First-principles data

Within PET-MAD-S 1.6+D3(BJ) (machine-learned potential), ordered Si₀.₂₅Ge₀.₇₅TeI [No. 1] is found to have a volume per atom of 36.3 A^3/atom.
Within GFN1-xTB (tight binding), ordered Sn₀.₅Ge₀.₂₅Si₀.₂₅ [No. 156] ((112̄0)-plane biaxial strain: -0.75%) (remark: doubtful: this method may have relaxed the cell to another structure than the given one) is found to have a volume per atom of 27.0 A^3/atom.
Within GGA-PBEsol, Li2TiO3 [Imm2] is found to have a volume per atom of 8.6 A^3/atom. In experiments on Li2TiO3 (C2/c), the volume is 8.86 Å³/atom (diffraction).
Within HSE06 hybrid DFT, TaLuSe₄ [No. 13] (-3% [010] uniaxial strain) is found to have a volume per atom of 24.2 A^3/atom.
Within r2SCAN meta-GGA, ThSi2-type YSi₂ [No. 141] ((110)-plane biaxial strain: +3%) is found to have a volume per atom of 20.0 A^3/atom. As measured, unstrained YSi2 (P6/mmm) has a volume of 17.71 Å³/atom (diffraction).
HfCoGe2Si2 [R3m] was studied in r2SCAN meta-GGA, where its volume per atom equals 16.0 A^3/atom.
Within HSE06 hybrid DFT, ordered Sn₀.₅Ge₀.₅S₀.₂₅Se₀.₇₅ [No. 160] is found to have a volume per atom of 25.0 A^3/atom.
MnPbBr₂I₂ [No. 12] was studied in rVV10, where its volume per atom equals 34.6 A^3/atom.
Within HSE06 hybrid DFT, MoIr2Al [P4/mmm] is found to have a volume per atom of 13.9 A^3/atom.
Al₂Ga₃BAs₆ [No. 156] was studied in GFN1-xTB (tight binding), where its volume per atom equals 21.4 A^3/atom.
Within r2SCAN meta-GGA, Ru₂NbHfN₄ [No. 156] is found to have a volume per atom of 12.5 A^3/atom.
Within AM05, B2NP [I-42d] is found to have a volume per atom of 8.6 A^3/atom.
Sc₂Se₃ [No. 62] ((001)-plane biaxial strain: +3%) was studied in vdW-DF3-opt1, where its volume per atom equals 21.2 A^3/atom.
Hf₂ZrSSe₅ [No. 156] was studied in r2SCAN+rVV10, where its volume per atom equals 24.9 A^3/atom.
Within HSE06 hybrid DFT, NiSrSeO₆ [No. 149] is found to have a volume per atom of 12.1 A^3/atom.
Within WC, Sn3NO4F3 [R3] is found to have a volume per atom of 16.8 A^3/atom.
Within r2SCAN meta-GGA, Pb2Fe2OS2F2 [I4/mmm] (at 4 GPa) is found to have a volume per atom of 15.8 A^3/atom.
Within HSE06 hybrid DFT, KPN₂ [No. 227] is found to have a volume per atom of 12.7 A^3/atom.
HgAg₂I₄ [No. 111] was studied in PET-OMAD-S (machine-learned potential), where its volume per atom equals 36.5 A^3/atom. In experiments on it, the volume is 36.41 Å³/atom (diffraction).
Within r2SCAN meta-GGA, ordered In₀.₅Ga₀.₅As₀.₂₅Sb₀.₇₅ [No. 25] is found to have a volume per atom of 30.3 A^3/atom.
Within AM05, Bi₂SrBaS₅ [No. 8] is found to have a volume per atom of 29.5 A^3/atom.
Bi₂InSr [No. 12] was studied in r2SCAN meta-GGA, where its volume per atom equals 31.3 A^3/atom.
Within PET-MAD-S 1.6 (machine-learned potential), ordered Mg₀.₇₅Zn₀.₂₅O [No. 156] is found to have a volume per atom of 11.8 A^3/atom.
Mn₂MgP₂ [No. 164] was studied in HSE06 hybrid DFT (remark: doubtful), where its volume per atom equals 19.1 A^3/atom.